DFT results

Calculations on MgMo2O7 (R-3m) with r2SCAN+U yield an energy of formation of -2.2 eV per atom.

Calculations on LiMnPO4·6H2O (R3) (compare: mixture) with PBEsol against the same mixture yield an energy in PBEsol above the mixture of its competing phases of 34 meV per atom.

Calculations on TlI7 (Pba2) with r2SCAN+rVV10 yield a density of 5.49 g/cm³ and a cohesive energy of 1.74 eV/atom.

Calculations on CsPH2 (P21/m) with a learned potential, harmonic, on a structure that the potential relaxed and DFT didn't yield a lowest optical phonon at Γ (negative if imaginary) by a learned potential of 28 cm⁻¹, a highest phonon at Γ without the LO shift by a learned potential of 2338 cm⁻¹, a lowest phonon among the waves that double the cell (negative if imaginary) by a learned potential of 18 cm⁻¹, a most imaginary phonon (negative, or 0 if there is none) by a learned potential of 0 cm⁻¹, a top of the phonon spectrum by a learned potential of 2348 cm⁻¹ and a mean phonon frequency by a learned potential of 586 cm⁻¹.

With DFT (r2SCAN), we obtain for Ba2Mg10Ge7 (I4/mmm) a density of 3.88 g/cm³, an energy above competing phases of 2 meV/atom, a cohesive energy of 3.01 eV/atom and a states at Fermi level of 0.07 per eV per atom.

When TlCrS2 (phase not stated) is measured, the saturation moment per atom is 0.497 μB (powder, 3 K). Calculations on TlCrS2 (R-3m) with hybrid DFT (HSE06) yield a largest atomic moment of 2.90 μB, a magnetisation of 0.42 T and a lead of parallel spins over the best other order of 0.0 meV per magnetic atom.

Calculations on Mg2MnH7 (Cmme) with hybrid DFT (HSE06) yield a computed least direct gap of 3.87 eV.

Calculations on ordered BiTe0.5Se0.5 (P3m1) with r2SCAN+rVV10 yield a volume of 32 Å³ per atom.

Experiment gives Cr(OH)3 (amorphous) a density of 2.9 g/cm³. Calculations on Cr(OH)3 (P31m) with DFT (PBE) yield a density of 2.91 g/cm³, an energy above competing phases of 85 meV/atom and a cohesive energy of 4.19 eV/atom.

As measured, CdSO4 (Pmn21) has a density of 4.69 g/cm³ (293 K). Calculations on CdSO4 (I-4) with DFT (r2SCAN) yield a density of 3.95 g/cm³, an energy above competing phases of 81 meV/atom and a cohesive energy of 4.02 eV/atom.

With hybrid DFT (HSE06), we obtain for Ba2CdAs2 (Cmc2_1) a computed least direct gap of 1.03 eV, a density of 5.44 g/cm³ and an energy above competing phases of -76 meV/atom.

With hybrid DFT (HSE06), we obtain for CsKHfO3 (Cmcm) a computed band gap of 5.1 eV.

Calculations on RbLiWO4 (Cc) with DFT (r2SCAN) yield a volume of 19 Å³ per atom.

With DFT (r2SCAN), we obtain for AlTaP2N6 (C2/c) an energy of formation of -0.9 eV per atom.

With r2SCAN+D4, we obtain for SiAsH5 (Cmc21) a net moment of 0.0 μB per atom.

As measured, Tl2Cl3 (phase not stated) has a density of 5.9 g/cm³ (specific gravity). Calculations on Tl2Cl3 (R-3) with r2SCAN+rVV10 yield a density of 5.52 g/cm³ and a cohesive energy of 2.84 eV/atom.

Experiment gives PbAl2O4 (P21) a density of 5.64 g/cm³. With DFT (PBE), we obtain for PbAl2O4 (Cm) a density of 4.96 g/cm³, an energy above competing phases of 36 meV/atom and a cohesive energy of 5.62 eV/atom.

With DFT (r2SCAN), we obtain for Sm30O44(O2) (C2/m) an energy of formation of -3.7 eV per atom.

With a learned potential, on a structure that the potential relaxed and DFT didn't, we obtain for Li4Ba3Ti2N6 (C2/m) a volume by a learned potential, on a structure that it relaxed and DFT didn't of 14.66 Å³ per atom, a formation energy by a learned potential, on a structure that it relaxed and DFT didn't of -1.000 eV per atom and an energy above rivals by a learned potential, on a structure that it relaxed and DFT didn't of 21 meV per atom.

As measured, KBS2 (R-3c) has a volume of 24.41 Å³/atom (diffraction). Calculations on KBS2 (Immm) with r2SCAN+rVV10 yield a volume of 22 Å³ per atom.

With r2SCAN+rVV10, we obtain for SrSnI4 (C2/m) a net moment of 0.0 μB per atom.

In the lab, Cs2Ag2ZrTe4 (C222) shows a volume of 35.74 Å³/atom (diffraction). With r2SCAN+rVV10, we obtain for Cs2Ag2ZrTe4 (C222) a volume of 36 Å³ per atom.

Experimentally, MnV2O6 (C2/m) has a smallest direct gap of 1.44 eV (powder, diffuse reflectance). With r2SCAN+U, we obtain for MnV2O6 (I4/mmm) a computed least direct gap of 2.41 eV.

With r2SCAN+rVV10, we obtain for Na3AgS2 (Ibam) (gap: HSE06, wavelength: 2000, thickness: 500) a computed Kane energy of the transition across the least direct gap of 0.00 eV.

With r2SCAN+rVV10, we obtain for BaPbF6 (R-3) an energy of formation of -3.0 eV per atom.

Calculations on Cr6CSb2N (Fm-3m) (spin polarization neglected) with DFT (PBE) yield an energy of formation of 0.1 eV per atom.

When AgAlS2 (I-42d) is measured, the band gap is 3.19 eV (the energy of the direct band-edge exciton, at 300 K, by thermoreflectance spectroscopy, on a single crystal). Calculations on AgAlS2 (P3m1) with hybrid DFT (HSE06) yield a computed band gap of 2.9 eV.

Calculations on Cs2NiFe(CN)6 (Fm-3m) with r2SCAN+rVV10 yield an energy of formation of -0.2 eV per atom.

With r2SCAN+rVV10, we obtain for Cu3InSnSe5 (P1) an energy of formation of -0.4 eV per atom.

In experiments on CrF3 (R-3c), the density is 3.8 g/cm³ (288 to 298 K). Calculations on CrF3 (R-3c) with r2SCAN+U+rVV10 yield a density of 4.03 g/cm³.

Calculations on ReCoSi (Cmcm) with DFT (r2SCAN) yield a shear modulus of 167 GPa and a Young's modulus of 427 GPa.

With hybrid DFT (HSE06), we obtain for TlAs4O6I (P6/mmm) a computed band gap of 3.7 eV.